DFT results

According to HSE06, Nb3Mo2Ru in P4/mmm has a mean atomic volume of 16 Å³ per atom.

At the r2SCAN level, LiAgGa2Te4 in I-42m (remark: doubtful) shows an effective mass of electrons of 0.13 m0.

According to PBEsol, Y5InN6 in P2/m (remark: without LO-TO splitting) has a maximum zone-center phonon frequency (no LO-TO splitting) of 565 cm^-1.

At the HSE06 level, AgBSeS in Cc (remark: doubtful: it relaxed to a cell whose proportions differ from the given one's by over 8%) shows a mean atomic volume of 23 Å³ per atom.

According to MACE-MPA-0 (machine-learned potential), NbVRe2 in Fm-3m has a K_0 of 321 GPa.

At the vdW-DF3-opt1 level, VPtGa in F-43m (remark: without LO-TO splitting) shows a maximum zone-center phonon frequency (no LO-TO splitting) of 227 cm^-1.

At the r2SCAN level, CaScNi2Ga2 in P-3m1 shows a density of 5.303 g/cm³, an average nearest-neighbor distance ⟨d_NN⟩ of 2.610 angstrom, a lattice parameter a of 4.203 angstrom, a unit cell dimension c of 6.996 angstrom and a mean distance d_avg of the 7 nearest atoms from the Ni site of 2.611 angstrom.

According to r2SCAN, Lu2ScBiO6 in R3 has a softest optical mode frequency at q = 0 (negative if unstable) of 99.62 cm^-1, a direction-averaged optical dielectric constant of 4.813, an isotropically averaged refractive index n(λ → ∞) of 2.194 and an optical anisotropy Δn (n_e − n_o) of -0.049.

According to HSE06, Ag2CdZrS4 in I-42m (-0.5% biaxial strain in the (100) plane) has a calculated minimum direct band gap of 2.543 eV, an E_strain of 0.155 meV atom⁻¹ and an avg. in-plane stress (+ = tension) of -0.192 GPa.

According to vdW-DF3-opt1, kesterite-type CZTSe (biaxial ε_∥ = +1%, (100) plane) has a calculated energy gap of 0.0 eV. Experiment gives unstrained Cu2ZnSnSe4 (tetragonal (kesterite or stannite), I-4) a band gap of 0.93 eV (300 K, spectroscopic ellipsometry).

At the SCAN level, KNa2TlBrCl3 in Pm shows a m_h* (harmonic average over directions) of 1.386 m0.

According to r2SCAN, ordered BiSe0.5S0.5 in R3m has a formation energy from the elements of -0.1 eV per atom.

At the PBEsol level, BeMg3Te3S in Cm shows a m_h* (harmonic average over directions) of 0.406 m0, a Voigt–Reuss–Hill shear modulus of 16.71 GPa, an E_Hill of 44.66 GPa, a maximum zone-centre phonon frequency ω_max of the modelled cell of 447.9 cm^-1, a BeMg3Te4–BeMg3S4 mixing energy (Cm endmembers as reference) of -0.439 meV atom⁻¹ and a ν_VRH of 0.337.

At the MVS level, 4Hb-tantalum disulfide (biaxial ε_∥ = +0.5%, (0001) plane) shows a DOS near E_F (about ±0.4 eV) of 0.511 states/eV per atom.

According to PET-MAD-S 1.6 (machine-learned potential), CdHg5S2Se4 in P1 (biaxial ε_∥ = +0.5%, (001) plane) has a mean atomic volume of 29 Å³ per atom.

At the HSE06 level, Ti4NbWAl6 in C2/m shows a mean atomic volume of 16 Å³ per atom.

At the PBEsol level, Mg4Se3S in Pm-3m shows a mean atomic volume of 20 Å³ per atom.

At the PET-OMat-S (machine-learned potential) level, HgSnN2 in I-42d (on the lattice of CdSnN2) (remark: without LO-TO splitting) shows a maximum zone-center phonon frequency (no LO-TO splitting) of 656 cm^-1.

According to r2SCAN+D3(BJ)-ATM, beta-zinc molybdate (uniaxial [001] strain of -1.5%) has an E_strain of 1.575 meV atom⁻¹ and a σ (uniaxial, tension positive) of -3.040 GPa.

According to PBEsol, Cu5Sn2 in P4/mmm has a softest optical mode frequency at q = 0 (negative if unstable) of 79.27 cm^-1.

According to MN15-L, α-silicon nitride in P31c (applied [0001]–[11-20] shear of +2.25%) has a calculated minimum direct band gap of 5.409 eV. Experimentally, unstrained Si3N4 (P31c) has an optical gap of 5.6 eV (powder, diffuse reflectance edge).

At the HSE06 level, CdHg2Zn2Se5 in R3m shows a mean atomic volume of 27 Å³ per atom.

According to r2SCAN, Al3P2As in Imm2 (-0.8% biaxial strain in the (001) plane) has a lattice parameter a of 3.887 angstrom, a b-axis lattice constant of 11.65 angstrom, a unit cell dimension c of 5.579 angstrom, a density of 2.862 g/cm³, an average nearest-neighbor distance ⟨d_NN⟩ of 2.376 angstrom and a shortest Al nearest-neighbour distance of 2.365 angstrom.

At the PBEsol level, K2PbSSe in P21/m shows an effective mass of electrons of 0.44 m0.